Task: estimate the r2SCAN result for Na3VO4·3H2O (space group R3).
Answer: theoretical density 2.49 g/cc, formation energy with respect to competing phases -18 meV per atom and cohesive energy E_c 4.13 eV/atom

Task: estimate the r2SCAN result for Be3WN4 (space group Pmn21) (temperature: 300).
Answer: κ_L along c at 300 K (r2SCAN-BTE) 31.25 W/(m K)

Task: estimate the r²SCAN+U result for NiAl2O3(O2) (space group C2/c).
Answer: largest local moment 1.67 μB, magnetic polarization J 0.00 T and ferromagnetic stabilization energy relative to the lowest competing magnetic order -18 meV per magnetic atom

Task: estimate the r2SCAN result for LaZr2TiN5 (space group P21).
Answer: calculated minimum direct energy gap 1.58 eV

Task: estimate the r2SCAN result for NaTaWN4 (space group C2221).
Answer: calculated minimum direct energy gap 2.02 eV

Q: What does r²SCAN+U give for copper oxysulfate (space group I41/amd)?
A: The max. AM spin splitting is 0.37 eV, the mean altermagnetic band splitting is 0.085 eV and the energy gain of the most stable altermagnetic configuration over the lowest non-altermagnetic one is 3.6 meV per magnetic atom.

Task: estimate the r²SCAN+U result for nickel ferrite (space group C2/m).
Answer: largest local moment 3.90 μB, magnetic polarization J 0.00 T and ferromagnetic stabilization energy relative to the lowest competing magnetic order -197.3 meV per magnetic atom
When NiFe2O4 (Fd-3m) is measured, the ordered moment is 4.73 μB (for Fe, octahedral site, neutron diffraction). When NiFe2O4 (spinel, Fd-3m) is measured, the saturation magnetisation is 0.34 T (298 K).

Q: What does r2SCAN give for GaNbWO6 (space group P-1)?
A: The theoretical density is 7.50 g/cc, the formation energy with respect to competing phases is 33 meV per atom and the cohesive energy E_c is 6.19 eV/atom.

Q: What does r2SCAN give for La3MoO6 (space group P21/m)?
A: The calculated VBM–CBM gap is 1.32 eV.

Q: What does r²SCAN+rVV10 give for Mo2Mn3Si (space group P63/mmc)?
A: The cell volume per atom is 12.8 A^3/atom.

Task: estimate the r²SCAN+U result for NaSr2LaFe2Os2O12 (space group P4/mmm).
Answer: largest local moment 3.85 μB, magnetic polarization J 0.00 T and ferromagnetic stabilization energy relative to the lowest competing magnetic order -229 meV per magnetic atom

Q: What does r2SCAN give for NaAl(CO3)2(0001) (space group R-3)?
A: The surface energy σ is 0.54 J m-2.

Q: What does r²SCAN+U give for LaMo2O6 (space group P21)?
A: The B_0 is 131 GPa.

Task: estimate the HSE06 result for Cd3Cr9TeS15 (space group P1).
Answer: calculated VBM–CBM gap 1.03 eV

Q: What does HSE06 give for Hg3P2I2 (space group R-3m)?
A: The calculated minimum direct energy gap is 1.99 eV and the calculated band gap in the presence of spin-orbit coupling is 1.80 eV.

Q: What does r2SCAN give for MnPd2Zn3 (space group Pmmm)?
A: The net magnetization is 0.63 μ_B/atom.

Q: What does r2SCAN give for cubic calcium hexafluorozirconate?
A: The B_0 is 61 GPa.
Measurements on it find a bulk modulus of 37 GPa (300 K).

Q: What does r2SCAN give for the (021) surface of CuMnS4 (space group P21/c)?
A: The surface energy σ is 0.50 J m-2.

Q: What does r2SCAN give for Cr3Ga (space group Pm-3n)?
A: The cell volume per atom is 14.3 A^3/atom.
As measured, Cr3Ga (Pm-3n) has a volume of 12.58 Å³/atom (diffraction).

Task: estimate the HSE06+D3 result for Y2FeS5 (space group P21/c).
Answer: calculated VBM–CBM gap 1.56 eV

Q: What does r2SCAN give for pyrite iridium pernitride?
A: The B_0 is 329 GPa.
Experiment gives IrN2 (P21/c) a bulk modulus of 428 GPa.

Q: What does r2SCAN give for Y4Mn3Co3Al2 (space group C2/m)?
A: The largest local moment is 3.60 μB, the magnetic polarization J is 0.05 T, the spin polarization ratio at the Fermi energy (absolute value) is 15 % and the ferromagnetic stabilization energy relative to the lowest competing magnetic order is -97 meV per magnetic atom.

Q: What does r2SCAN give for Pt2CuGa (space group I4/mmm)?
A: The cell volume per atom is 13.9 A^3/atom.

Q: What does r²SCAN+rVV10 give for Pd5As3 (space group Pbam)?
A: The formation enthalpy is -0.30 eV/atom.